In2Si2O7 [C2/m] ((100) plane strained biaxially by +1.5%) was studied in PBE, where its volume per atom equals 12.6 Å³/atom. When unstrained In2Si2O7 (C2/m) is measured, the volume is 11.89 Å³/atom (300 K, diffraction).